First-principles data

1. Mn3Ni9Ga4 (space group P4/mmm, no. 123): r²SCAN maximum atomic magnetic moment μ_max 3.62 Bohr magnetons, magnetisation μ0M 0.95 T, magnitude of the spin polarisation of the Fermi-level density of states 0.00 %, energy of the lowest non-ferromagnetic order relative to the ferromagnetic state 24 meV per magnetic atom
2. Th3MgBi5 (space group P63/mcm, no. 193): r2SCAN+rVV10 modulus of elasticity in shear 25 GPa, elastic modulus (E) 67 GPa
3. CaPd3P16F48 (space group R3m): r2SCAN+rVV10 volume 16.2 Å3/atom
4. Mg3CdSe4 (space group P-43m, no. 215), interstitial Cu (Cu_i): r2SCAN+rVV10 V(host + one Cu atom) − V(host) 15.1 Å^3, net cell magnetic moment change ΔM for one added Cu atom 0.00 Bohr magnetons
5. Zr3SnO8 (space group P1, no. 1), (1-10) face, on: cation: r²SCAN (remark: with the H2O split) adsorption energy for H2O bound to a cationic metal or metalloid centre -1.97 eV
6. Sr5Sn3 (space group I4/mcm, no. 140): GGA-PBEsol modulus of elasticity in shear 19 GPa, elastic modulus (E) 47 GPa
7. Ge2SiSe6 (space group Ibam), (132) surface: band alignment in G0W0 (on r2SCAN's bands) (remark: the crystal distorts in a learned potential) G0W0 ionization potential 6.57 eV, electron affinity from one-shot GW 4.41 eV, hole barrier height Φh from rutile-phase TiO2 (G0W0) -1.60 eV, minimum band offset relative to rutile TiO2 (G0W0) -1.60 eV, CBO vs rutile TiO2 (G0W0, most stable facet) 0.38 eV
8. MgZr (space group P4/mmm, no. 123): r²SCAN crystal elongation from the Wulff construction 1, equilibrium morphology flatness 1.1, area fraction of the dominant facet family in the Wulff shape 31 %, average surface energy of the equilibrium crystal shape 1.424 J/m², formation energy at a particle size of 5 nm 0.322 eV per atom, Wulff shape sphericity Ψ 0.97
9. TiW7 (space group P4/mmm, no. 123): r²SCAN modulus of elasticity in shear 134 GPa, elastic modulus (E) 347 GPa
10. CaAl12O19 (space group P63/mmc, no. 194): r²SCAN calculated band-gap energy 5.42 eV
11. cubic Sc2O3 (space group Ia-3): r²SCAN calculated minimum direct energy gap 4.44 eV; vs lab value: band gap 6.3 eV
12. NaSrSb (space group Pnma, no. 62), (210) face: r²SCAN IP 4.04 eV
13. La4As3 (space group I-43d, no. 220): r2SCAN+rVV10 theoretical density 6.70 g/cm3, decomposition energy ΔEd (compound minus competing phases) 21 meV atom⁻¹, cohesive energy per atom 5.28 eV per atom, DOS at the Fermi level 1.05 per eV per atom
14. Nb8Rh (space group I4/mmm, no. 139), (301) face: r²SCAN γ_surf 2.37 J/m²
15. ZnCo3Fe8O16 (space group P1): r²SCAN volume 10.4 Å3/atom
16. NiTeO4 (space group P21/c, no. 14): HSE06 calculated band-gap energy 2.82 eV
17. YZr2N3 (space group I4/mmm): LDA bulk modulus K 246 GPa
18. In4GeAs2S (space group I-4, no. 82): r2SCAN+rVV10 volume 27.8 Å3/atom
19. NaBa4Al2B8O18Cl3 (space group P42nm, no. 102): r²SCAN bulk modulus K 62 GPa
20. Hf2ZnN (space group P63/mmc, no. 194): r²SCAN (remark: with most of the surface rearranged) average surface energy of the equilibrium crystal shape 1.83 J/m², area fraction of the dominant facet family in the Wulff shape 30 %, equilibrium morphology flatness 1, crystal elongation from the Wulff construction 1.18, Wulff shape sphericity Ψ 0.94, formation energy at a particle size of 5 nm -0.814 eV per atom
21. Ga2Si2O7 (space group P21/c, no. 14), (100) face: HSE06, as a correction to r2SCAN+rVV10 IP (HSE06) 9.94 eV, electron affinity χ calculated with HSE06 4.05 eV
22. Sc5SiTe5 (space group C2/m, no. 12): r²SCAN bulk modulus K 58 GPa
23. Sc2SiTe (space group R-3m): r2SCAN+rVV10 modulus of elasticity in shear 45 GPa, elastic modulus (E) 113 GPa
24. Ta2RhAl3 (space group P63/mmc), (10-10) surface: r²SCAN r²SCAN adsorption energy of H -0.95 eV, ΔE_ads(OH) at the r²SCAN level -1.831 eV, r2SCAN adsorption energy of H relative to that of OH 0.88 eV
25. sulvanite-type Cu3VTe4 (space group P-43m, no. 215), (111) face: r²SCAN (remark: may be polar) γ_surf 0.53 J/m²
26. ZnIn2SnP4 (space group I-4, no. 82): r2SCAN+rVV10 formation energy from the elements -0.31 eV per atom
27. spinel CuInSnS4 (space group Imma, no. 74): r²SCAN total magnetic moment per atom 0.00 Bohr magnetons per atom
28. TlGaSe2 (space group I4/mcm): r2SCANh calculated band-gap energy 1.26 eV; vs lab value: TlGaSe2 (monoclinic, C2/c): band gap 1.95 eV (indirect)
29. BaMgO2 (space group Pnma, no. 62): the study of doping limits (r2SCAN, against HSE06's band edges) n-type doping limit below the conduction band minimum 0.07 eV, Fermi-level limit for hole doping, measured upward from the top of the valence band 0.40 eV
30. AuCu3-type ThSn3 (space group Pm-3m, no. 221): r2SCAN+rVV10 theoretical density 9.28 g/cm3, decomposition energy ΔEd (compound minus competing phases) -7 meV atom⁻¹, cohesive energy per atom 4.66 eV per atom, DOS at the Fermi level 0.68 per eV per atom; vs lab value: density 9.3 g/cm³ (L12, 298 K, X-ray powder diffraction)
31. Rb2AgVSe4 (space group Fddd): r2SCAN+rVV10 calculated band-gap energy 1.26 eV
32. Fe3Pt4Cu (space group P4/mmm, no. 123): r²SCAN maximum atomic magnetic moment μ_max 3.45 Bohr magnetons, magnetisation μ0M 1.19 T, magnitude of the spin polarisation of the Fermi-level density of states 48 %, energy of the lowest non-ferromagnetic order relative to the ferromagnetic state 9 meV per magnetic atom